Calculated properties

r2SCAN+rVV10 gives SrTeO3·H2O in P21/c, monoclinic a frequency of the highest phonon mode of 3301 cm-1, a highest LO phonon frequency at Γ of 3301 cm-1, a DOS-weighted average phonon frequency ωav of 654 cm-1, a ΘD from the first moment of the phonon DOS of 1255 K, a widest phononic band gap of 1407 cm-1 and an energy of zero-point lattice vibrations of 121.7 meV per atom.
r2SCAN+rVV10 gives ZnInAlTe2Se2 in P1 (at 300 K) a κL of 5.2 W/(m K), a κL (isotopically pure) of 5.3 W/(m K), a lattice thermal conductivity at a grain size of 100 nm of 2.7 W/(m K), a lattice thermal diffusivity of 3.8 mm²/s, a CV of 1.37 MJ/(m³ K) and a heat-capacity-weighted anharmonic phonon linewidth as a percentage of frequency of 0.95.
r2SCAN+U gives Fe1 Ge1 Mo1 O6 in P42nm, tetragonal (at 300 K) a frequency at 50% cumulative lattice thermal conductivity for 100 nm grains of 119 cm-1 and a frequency at 90% cumulative lattice thermal conductivity for 100 nm grains of 268 cm-1.
DFT-r2SCAN gives LiInW2O8 (lithium indium tungstate) in C2/c, monoclinic (at 600 K) a frequency below which phonons contribute 50% of κL of 57 cm-1 and a frequency below which phonons contribute 90% of κL of 614 cm-1.
DFT-r2SCAN predicts that PdP2O6 in Pmna (at 300 K) has a median phonon MFP for thermal transport of 52 nm, a median velocity of the phonons responsible for heat conduction of 2.8 km s⁻¹ and a median phonon scattering time for heat-carrying modes of 18 ps.
DFT-r2SCAN gives Be1 Cd1 Se2 in I-42d, tetragonal (remark: signs depend on the cell's orientation) an ionic contribution to the Pockels coefficient r63 of -0.91 pm/V and an ionic contribution to the Pockels coefficient r41 of -0.02 pm/V.
r2SCAN+U predicts that Li1 O4 Ti2 in P2/m, monoclinic (remark: has imaginary modes; without LO-TO splitting) has a highest optical phonon frequency at Γ of 636 cm-1. Experiment gives Li1 O4 Ti2 (Fd-3m) a highest zone-centre phonon of 625.4 cm⁻¹ (film, 294 K, polarised Raman scattering).
r2SCAN+U and HSE06 predicts that ZnMnSnO4 in P4122 (remark: signs depend on the cell's orientation) has a piezoelectric modulus e14 of 0.09 C/m².